r2SCANh gives Bi₁₇Sc₆AlO₃₆ (P1, No. 1) a calculated minimum vertical gap between the valence and conduction bands of 3.40 eV, a calculated band-gap energy (incl. SOC) of 3.06 eV and a density of 7.87 g/cm³.

DFT-HSE06 predicts that Zn₂TaN₃ (Cmc2₁, No. 36) has a calculated minimum vertical gap between the valence and conduction bands of 3.58 eV and a calculated band-gap energy (incl. SOC) of 3.48 eV. When Zn2TaN3 (alloy, P63mc) is measured, the band gap is 2.4 eV (film, UV-Vis absorption).

DFT-HSE06 predicts that Ca₃V₄O₁₃ (C2/c, No. 15) has a calculated minimum vertical gap between the valence and conduction bands of 4.55 eV.

DFT-HSE06 gives CuAlSnS4 (Imma) a calculated minimum vertical gap between the valence and conduction bands of 1.53 eV.

DFT-HSE06 gives ZnAl₄S₇ (Pmn2₁, No. 31) a calculated minimum vertical gap between the valence and conduction bands of 4.30 eV.

DFT-HSE06 gives Ge₆SiO₈ (P6₃mc, No. 186) a calculated minimum vertical gap between the valence and conduction bands of 3.69 eV and a calculated band-gap energy (incl. SOC) of 3.68 eV.

DFT-HSE06 gives Rb(O₂)₃ (C2/c, No. 15) a calculated minimum vertical gap between the valence and conduction bands of 1.14 eV and a calculated band-gap energy (incl. SOC) of 1.02 eV.

DFT-HSE06 predicts that AcAlO₃ (Pm-3m, No. 221) has a calculated minimum vertical gap between the valence and conduction bands of 5.58 eV.

DFT-HSE06 gives Ba₂Ru₇O₁₈ (P-1, No. 2) a calculated minimum vertical gap between the valence and conduction bands of 1.19 eV.

DFT-HSE06 gives CaSn₄Te₅ (I4/mmm, No. 139) a calculated minimum vertical gap between the valence and conduction bands of 0.53 eV and a calculated band-gap energy (incl. SOC) of 0.32 eV.

DFT-HSE06 predicts that SrZrSe₃ (Pnma, No. 62) has a calculated minimum vertical gap between the valence and conduction bands of 0.76 eV.

DFT-HSE06 gives Sb(BF₄)F₄ (P2₁/c, No. 14) a calculated minimum vertical gap between the valence and conduction bands of 6.81 eV.

DFT-HSE06 gives Ge2SiSe6 (Ibam) a calculated minimum vertical gap between the valence and conduction bands of 1.97 eV and a calculated band-gap energy (incl. SOC) of 1.77 eV.

DFT-HSE06 gives beta-TeO₂ (Pbca, No. 61) a calculated minimum vertical gap between the valence and conduction bands of 3.32 eV and a calculated band-gap energy (incl. SOC) of 3.23 eV. In experiments on it, the optical gap is 3.7 eV (optical absorption).

DFT-HSE06 gives Ba₂SiSe₂S₂ (P2₁/m, No. 11) a calculated minimum vertical gap between the valence and conduction bands of 3.82 eV.

DFT-HSE06 predicts that LiNO3 (R-3c) has a calculated minimum vertical gap between the valence and conduction bands of 5.67 eV, a density of 2.36 g/cm³ and a decomposition energy (negative if stable) of -219 meV atom⁻¹. In the lab, it shows a density of 2.38 g/cm³ (hexagonal).